DFT results

Within DFT-LDA, IrRhCoCu [P3m1] is found to have a volume of 12.4 Å³/atom. Ru3Ni [Pmm2] (-0.75% biaxial strain in the (001) plane) was studied in LAK, where its volume equals 13.3 Å³/atom. NaZn2AlSe4 [Fmm2] was studied in DFT (PBEsol), where its volume equals 24.3 Å³/atom. Within SevenNet-0 (machine-learned potential), NbPt2Co [P4/mmm] is found to have a volume of 15.0 Å³/atom. Experimentally, unstrained Fe3Sn (P63/mmc) has a volume of 13.98 Å³/atom (diffraction). Fe3Sn [P63/mmc] (-0.5% uniaxial strain along [1-100]) was studied in DFT (PBEsol), where its volume equals 13.2 Å³/atom. Within PBEsol+D3(BJ), Ba2BiBr [R-3m] (remark: doubtful: it relaxed to a cell whose proportions differ from the given one's by over 8%) is found to have a volume of 37.9 Å³/atom. In2GaSbAs4 [I-42m] was studied in DFT (PBEsol), where its volume equals 27.9 Å³/atom. HfZr7C4N [R3m] was studied in MS-PBEl, where its volume equals 15.7 Å³/atom. Within DFT (r2SCAN), Co6BSiGe [P-6] (no spin) is found to have a volume of 10.1 Å³/atom. Within Stillinger-Weber (force field), Hg2Zn4S2Te3Se [Cm] is found to have a volume of 26.0 Å³/atom. Within DFT (PBEsol), Ca2NbN3 [C2/c] (-2% biaxial strain in the (010) plane) is found to have a volume of 14.9 Å³/atom. Sc2Mn2Ga2C [C2/m] (at 5 GPa) was studied in DFT-LDA, where its volume equals 13.3 Å³/atom. Within DFT (r2SCAN), PdNi5Te6Se2 [R3m] (at 2 GPa) is found to have a volume of 20.7 Å³/atom. Within DFT (PBEsol), HfZr6In [Amm2] (-0.8% uniaxial strain along [001]) is found to have a volume of 21.9 Å³/atom. CeIrAl4Ge2 [P4/mmm] was studied in mBEEF (remark: doubtful), where its volume equals 18.3 Å³/atom. Experiment gives KO3Cl (P21/m) a volume of 17.05 Å³/atom (diffraction). Within DFT (PBEsol), monoclinic KO3Cl is found to have a volume of 17.3 Å³/atom. RuCo3GeSi3 [R3] (-1% biaxial strain in the (0001) plane) was studied in DFT (PBEsol), where its volume equals 11.4 Å³/atom. Within optB88-vdW, 1T-VSe2 (at 0.5 GPa) is found to have a volume of 21.0 Å³/atom. Within r²SCAN+rVV10, Sn2ZrSe5Te [P3m1] is found to have a volume of 27.2 Å³/atom. EuC2 [C2/c] was studied in hybrid DFT (HSE06), where its volume equals 18.5 Å³/atom. TiIrRhIn [I-4m2] was studied in DFT (r2SCAN), where its volume equals 15.6 Å³/atom. CSi5 [R32] was studied in hybrid DFT (HSE06), where its volume equals 16.1 Å³/atom. Sc2Cu4SiGeC2 [Amm2] was studied in PET-OMat-S (machine-learned potential), where its volume equals 13.5 Å³/atom. Within PET-OMat-S (machine-learned potential), La2Cu3ZnSn4 [P-4m2] (+1.5% biaxial strain in the (001) plane) is found to have a volume of 22.4 Å³/atom. Within revTPSS, SrPtH4 [Immm] is found to have a volume of 12.1 Å³/atom. Experimentally, Au2Ga (Cmc21) has a volume of 16.81 Å³/atom (diffraction). Au2Ga [Fm-3m] was studied in OFR2, where its volume equals 18.4 Å³/atom. CdPb4Se3Te2 [Cm] was studied in DFT (r2SCAN), where its volume equals 30.2 Å³/atom. Measurements on MoAl5 (R-3c) find a volume of 15.47 Å³/atom (diffraction). Within DFT (PBEsol), MoAl5 [R-3c] is found to have a volume of 15.2 Å³/atom. BaSrHg2Sb2 [P-3m1] (at 6 GPa) was studied in PET-OMAD-S (machine-learned potential), where its volume equals 26.7 Å³/atom. Within DFT (PBEsol), Al4GeO4 [Cmc21] is found to have a volume of 15.6 Å³/atom. LaPdSn2 [Cmcm] was studied in HSE12+SOC, where its volume equals 24.9 Å³/atom. Nb2Rh2In [I4/mmm] was studied in hybrid DFT (HSE06) (remark: doubtful: it relaxed to a cell whose proportions differ from the given one's by over 8%), where its volume equals 16.8 Å³/atom.